Relaxed structures from a DFT study of interstitial Pt in InP (F-43m); neutral

They can include metastable forms, forms that only their symmetry keeps from distorting, and reference structures, such as a clean host or a free molecule. Many lattices were held, and may come from another functional.

A supercell with the defect (32 In, 32 P and 1 Pt atoms), relaxed in r2SCAN:
65
Lattice="0 11.8937 0 -11.8937 0 0 0 0 11.8937" pbc="T T T"
In -8.922 2.981 0
In -2.976 2.991 0.002
In -8.97 8.652 0.047
P -4.429 7.415 1.443
P -10.413 1.499 1.491
P -4.45 1.532 1.514
P -7.437 4.466 1.492
P -1.495 4.462 1.495
P -1.497 10.428 1.491
P -10.488 7.37 1.568
P -7.405 10.446 1.552
In -5.896 8.891 2.93
In -8.918 0.023 2.99
In -2.977 0.016 2.981
In -11.892 2.98 2.97
In -5.96 2.995 2.995
In -8.91 5.928 3.003
In -2.967 5.957 2.978
In -0.03 8.962 3.003
P -7.415 7.449 4.433
P -4.457 10.404 4.443
P -7.438 1.508 4.477
P -1.488 1.502 4.46
P -10.417 4.462 4.467
P -4.46 4.484 4.467
P -1.504 7.451 4.476
P -10.411 10.428 4.469
In -5.936 0.003 5.92
In -0.009 0.015 5.949
In -8.923 2.991 5.948
In -2.972 2.99 5.944
In -0.007 5.956 5.939
In -8.906 8.928 5.914
In -5.939 5.982 5.95
In -2.993 8.936 5.965
P -10.435 1.531 7.422
P -4.442 1.475 7.414
P -7.412 4.458 7.409
P -1.495 4.483 7.433
P -10.365 7.415 7.401
P -7.423 10.412 7.396
P -1.471 10.404 7.429
P -4.49 7.475 7.463
In -8.917 0.033 8.82
In -2.948 0.003 8.907
In -5.916 2.976 8.888
In -0.022 2.995 8.933
In -8.912 5.902 8.896
In -2.977 5.982 8.912
In -11.852 8.891 8.867
In -5.995 8.96 8.967
P -7.425 1.535 10.397
P -1.505 1.508 10.41
P -10.413 4.466 10.409
P -4.436 4.458 10.385
P -7.419 7.352 10.392
P -1.46 7.449 10.388
P -10.474 10.444 10.379
P -4.424 10.413 10.395
Pt -8.439 11.097 11.41
In -5.847 0.034 11.889
In -0.018 0.022 11.89
In -5.924 5.902 11.885
In -0.029 5.928 11.883
In -2.942 8.929 11.878

A supercell with the defect (108 In, 108 P and 1 Pt atoms), relaxed in r2SCAN:
217
Lattice="0 17.8406 0 -17.8406 0 0 0 0 17.8406" pbc="T T T"
In -11.79 0.024 -0.001
In -5.944 0.003 0.001
In -0.025 0.021 0.004
In -14.874 2.985 0.007
In -2.989 2.99 0.007
In -11.893 5.944 0.002
In -5.948 5.95 0.002
In -0.01 5.951 0.005
In -14.87 8.909 0.003
In -8.907 8.907 0.001
In -2.986 8.91 0
In -14.912 14.598 0.045
In -2.968 14.872 0
P -16.367 1.501 1.5
P -10.387 1.525 1.511
P -4.466 1.492 1.492
P -13.386 4.472 1.494
P -7.429 4.468 1.492
P -1.497 4.469 1.494
P -16.36 7.433 1.493
P -10.404 7.431 1.487
P -4.466 7.432 1.492
P -13.382 10.392 1.494
P -7.425 10.402 1.484
P -1.508 10.39 1.496
P -10.384 13.354 1.456
P -4.458 13.383 1.483
P -7.432 16.357 1.488
P -1.501 16.366 1.495
P -16.43 13.302 1.563
P -13.359 16.385 1.557
In -11.854 14.83 2.946
In -14.871 0.021 2.998
In -8.92 0 2.979
In -2.983 0.009 2.985
In -11.909 2.99 2.989
In -5.951 2.976 2.98
In -0.007 2.985 2.98
In -8.92 5.949 2.978
In -14.872 5.951 2.984
In -2.98 5.95 2.981
In -11.889 8.91 2.98
In -5.946 8.92 2.979
In -0.006 8.915 2.98
In -14.858 11.858 3.009
In -8.908 11.885 2.973
In -2.98 11.897 2.977
In -5.943 14.869 2.972
In -0.025 14.897 2.999
P -13.386 1.51 4.483
P -7.435 1.488 4.465
P -1.494 1.495 4.467
P -16.361 4.469 4.47
P -10.406 4.466 4.468
P -4.465 4.463 4.466
P -13.38 7.433 4.468
P -7.435 7.437 4.464
P -1.494 7.435 4.468
P -16.363 10.39 4.481
P -10.405 10.408 4.458
P -4.464 10.41 4.464
P -13.376 13.387 4.451
P -7.432 13.382 4.457
P -1.496 13.382 4.47
P -10.411 16.349 4.454
P -16.362 16.366 4.474
P -4.465 16.355 4.466
In -11.897 0.001 5.94
In -8.921 8.924 5.95
In -11.892 11.898 5.942
In -5.95 11.897 5.95
In -14.867 14.872 5.942
In -8.918 14.871 5.943
In -5.948 0.003 5.951
In -0.012 0.009 5.957
In -14.875 2.99 5.963
In -8.922 2.974 5.951
In -2.98 2.978 5.953
In -5.95 5.95 5.951
In -11.892 5.95 5.955
In -0.008 5.95 5.954
In -14.867 8.91 5.96
In -2.978 8.925 5.951
In -0.004 11.897 5.953
In -2.982 14.868 5.956
P -16.359 1.492 7.439
P -10.407 1.482 7.432
P -4.464 1.489 7.437
P -13.379 4.467 7.442
P -7.436 4.462 7.436
P -1.492 4.463 7.439
P -16.359 7.432 7.439
P -10.405 7.44 7.438
P -4.463 7.436 7.436
P -13.376 10.408 7.428
P -7.434 10.41 7.435
P -1.491 10.41 7.437
P -16.351 13.383 7.431
P -10.402 13.38 7.427
P -4.467 13.381 7.44
P -13.381 16.356 7.431
P -7.431 16.353 7.432
P -1.493 16.355 7.438
In -14.868 0.003 8.918
In -8.914 0 8.915
In -2.977 0.003 8.921
In -11.892 2.972 8.917
In -5.948 2.978 8.922
In -0.006 2.976 8.924
In -8.92 5.95 8.922
In -2.977 5.95 8.924
In -14.869 5.95 8.921
In -11.891 8.929 8.922
In -5.948 8.924 8.921
In -0.006 8.92 8.92
In -14.865 11.89 8.913
In -8.92 11.897 8.921
In -2.976 11.897 8.924
In -11.889 14.867 8.91
In -5.953 14.867 8.927
In 0.001 14.869 8.917
P -13.381 1.489 10.405
P -7.431 1.486 10.405
P -1.492 1.488 10.408
P -16.359 4.468 10.402
P -10.405 4.458 10.404
P -4.462 4.462 10.409
P -13.376 7.433 10.398
P -7.433 7.436 10.406
P -1.491 7.437 10.408
P -16.351 10.402 10.399
P -10.405 10.414 10.41
P -4.462 10.41 10.408
P -13.37 13.371 10.393
P -7.44 13.383 10.414
P -1.484 13.382 10.405
P -10.397 16.349 10.396
P -16.355 16.357 10.405
P -4.459 16.353 10.404
In -11.879 -0.001 11.872
In -5.942 0 11.888
In -0.006 0 11.893
In -14.865 2.989 11.883
In -8.916 2.974 11.889
In -2.977 2.974 11.896
In -11.891 5.948 11.886
In -5.948 5.95 11.894
In -0.005 5.949 11.893
In -14.869 8.907 11.88
In -8.917 8.924 11.891
In -2.976 8.924 11.894
In -11.887 11.902 11.901
In -5.948 11.897 11.893
In 0 11.885 11.881
In -14.857 14.86 11.866
In -8.932 14.863 11.905
In -2.97 14.871 11.892
P -13.369 16.348 13.343
P -16.378 1.525 13.361
P -10.399 1.48 13.373
P -4.458 1.482 13.38
P -13.379 4.467 13.374
P -7.43 4.458 13.378
P -1.494 4.466 13.379
P -16.354 7.431 13.377
P -10.398 7.427 13.372
P -4.464 7.44 13.379
P -13.367 10.379 13.359
P -7.436 10.414 13.378
P -1.485 10.408 13.379
P -16.324 13.354 13.357
P -10.433 13.402 13.407
P -4.454 13.38 13.376
P -7.422 16.349 13.37
P -1.481 16.349 13.384
In -14.866 0.024 14.764
In -14.864 11.837 14.843
In -17.814 14.83 14.827
In -8.899 -0.001 14.853
In -2.967 0.001 14.871
In -11.877 2.981 14.85
In -5.944 2.972 14.865
In -0.015 2.99 14.882
In -14.87 5.944 14.867
In -8.913 5.948 14.864
In -2.982 5.95 14.865
In -11.887 8.903 14.861
In -5.948 8.929 14.864
In -0.007 8.91 14.863
In -8.927 11.902 14.86
In -2.969 11.898 14.866
In -11.937 14.893 14.91
In -5.937 14.867 14.863
P -7.424 7.433 16.349
P -10.385 10.379 16.341
P -4.455 10.408 16.35
P -13.364 13.286 16.337
P -7.419 13.371 16.344
P -1.478 13.387 16.349
P -10.369 16.348 16.343
P -16.425 16.384 16.333
P -13.381 1.524 16.355
P -7.431 1.489 16.354
P -1.51 1.51 16.36
P -16.362 4.472 16.36
P -10.401 4.467 16.352
P -4.469 4.467 16.352
P -13.38 7.43 16.354
P -1.495 7.433 16.353
P -16.361 10.392 16.355
P -4.457 16.356 16.354
Pt -14.384 17.052 17.357
In -8.909 2.989 17.839
In -11.87 11.837 17.837
In -5.939 11.89 17.839
In -0.035 11.858 17.832
In -8.893 14.86 17.831

A supercell with the defect (32 In, 32 P and 1 Pt atoms), relaxed in HSE06 with r2SCAN's correction to the forces for the k-mesh:
65
Lattice="0 11.8446 0 -11.8446 0 0 0 0 11.8446" pbc="T T T"
In -5.819 0.027 0.009
In -0.02 0.012 0.001
In -8.89 2.96 0.006
In -2.965 2.971 0.006
In -8.934 8.628 0.049
P -4.416 7.379 1.445
P -10.373 1.486 1.489
P -4.43 1.523 1.514
P -7.409 4.442 1.49
P -1.49 4.439 1.491
P -1.492 10.378 1.487
P -10.441 7.34 1.558
P -7.373 10.393 1.551
In -5.878 8.844 2.931
In -8.884 0.012 2.98
In -2.967 0.006 2.973
In -5.941 2.976 2.99
In -0.003 2.959 2.963
In -8.878 5.899 2.993
In -2.959 5.923 2.971
In -0.032 8.915 2.994
P -1.485 1.489 4.446
P -7.389 7.408 4.424
P -4.44 10.355 4.429
P -7.409 1.494 4.461
P -10.375 4.439 4.451
P -4.444 4.458 4.453
P -1.498 7.412 4.459
P -10.37 10.378 4.453
In -0.012 0.006 5.928
In -8.889 2.972 5.927
In -2.964 2.969 5.925
In -5.92 5.944 5.934
In -0.01 5.922 5.921
In -8.875 8.882 5.898
In -2.982 8.89 5.943
In -5.916 11.839 5.901
P -10.397 1.522 7.391
P -4.427 1.462 7.388
P -7.386 4.432 7.387
P -1.492 4.458 7.406
P -10.328 7.378 7.378
P -4.472 7.436 7.433
P -7.396 10.363 7.37
P -1.468 10.355 7.401
In -8.893 0.026 8.779
In -11.815 8.844 8.838
In -5.898 2.95 8.86
In -0.027 2.976 8.902
In -8.88 5.874 8.869
In -2.972 5.944 8.882
In -5.97 8.915 8.931
In -2.94 11.839 8.876
P -4.426 4.432 10.348
P -10.436 10.391 10.334
P -7.401 1.516 10.362
P -1.5 1.494 10.37
P -10.373 4.442 10.37
P -7.392 7.324 10.354
P -1.462 7.409 10.351
P -4.409 10.364 10.357
Pt -8.407 11.077 11.366
In -5.908 5.874 11.841
In -0.03 5.899 11.84
In -2.937 8.884 11.836

A supercell with the defect (32 In, 32 P and 1 Pt atoms), relaxed in PBEsol with r2SCAN's correction to the forces for the k-mesh:
65
Lattice="0 11.8636 0 -11.8636 0 0 0 0 11.8636" pbc="T T T"
In -5.792 0.01 0.023
In -0.012 0.003 0.004
In -8.901 2.961 0.004
In -2.97 2.977 0.009
In -0.019 5.92 0.004
In -8.933 8.703 0.034
P -4.425 7.39 1.447
P -10.389 1.487 1.49
P -4.437 1.53 1.531
P -7.425 4.451 1.491
P -1.489 4.451 1.494
P -10.443 7.381 1.548
P -7.414 10.387 1.523
P -1.494 10.393 1.492
In -5.895 8.861 2.931
In -8.902 0.003 2.977
In -2.967 0.006 2.983
In -5.96 2.987 3.001
In -0.002 2.965 2.967
In -8.899 5.918 2.987
In -2.968 5.93 2.978
In -0.034 8.926 3.001
P -7.398 7.414 4.427
P -4.447 10.369 4.431
P -7.427 1.49 4.466
P -1.488 1.497 4.455
P -10.392 4.45 4.455
P -4.455 4.465 4.466
P -1.502 7.421 4.469
P -10.388 10.393 4.46
In -0.017 0.005 5.932
In -8.906 2.977 5.936
In -2.973 2.973 5.94
In -0.012 5.929 5.934
In -8.893 8.885 5.897
In -5.925 11.854 5.904
In -5.935 5.95 5.953
In -2.99 8.9 5.955
P -10.428 1.531 7.403
P -4.435 1.453 7.4
P -7.398 4.428 7.411
P -1.5 4.465 7.422
P -10.344 7.388 7.391
P -7.407 10.368 7.368
P -1.466 10.369 7.412
P -4.483 7.447 7.451
In -8.922 0.008 8.756
In -5.917 2.923 8.883
In -0.035 2.987 8.927
In -8.894 5.885 8.888
In -2.985 5.95 8.903
In -11.831 8.86 8.858
In -5.981 8.931 8.947
In -2.939 11.854 8.89
P -7.425 1.486 10.392
P -1.5 1.49 10.393
P -4.444 4.428 10.365
P -10.388 4.45 10.392
P -7.407 7.349 10.373
P -1.46 7.415 10.366
P -10.426 10.383 10.38
P -4.403 10.369 10.373
Pt -8.387 11.235 11.344
In -5.922 5.886 11.86
In -2.932 8.887 11.859
